Simulation summary

MgCdSi2Sb4 [I-4]
functional: PET-MAD-S 1.6 (machine-learned potential)
formation energy: -0.1 eV/atom

Zn3MoN4 [Pmn21]
functional: r²SCAN
lowest optical phonon at the zone centre (negative if imaginary): 108.4 cm⁻¹
mean electronic relative permittivity: 7.042
long-wavelength refractive index (mean over directions): 2.654

SrClBr [R-3m], under biaxial strain of -0.5% in the (11-20) plane
functional: LDA
energy relative to the unstrained cell: 0.276 meV/atom
mean in-plane stress, positive in tension: -0.270 GPa

EuGe2-type barium disilicide, under biaxial strain of -0.75% in the (10-10) plane
functional: r²SCAN
volume: 25 Å³/atom
experimental value: unstrained BaSi2 (P-3m1): volume = 25.20 Å³/atom (diffraction)